DFT results

Calculations on chalcopyrite ZnSnAs₂ with vdW-DF-cx yield a C33 of 88.7 GPa, a C44 of 41.7 GPa and a C66 of 41.8 GPa.

In the lab, Mn3Al2Si3O12 (Ia-3d) shows a C44 of 95 GPa (295 K, Brillouin scattering). Calculations on Mn₃Al₂Si₃O₁₂ (space group Ia3̄d, No. 230) with rev-vdW-DF2 yield a C33 of 284 GPa, a C44 of 81.2 GPa and a C66 of 81.2 GPa.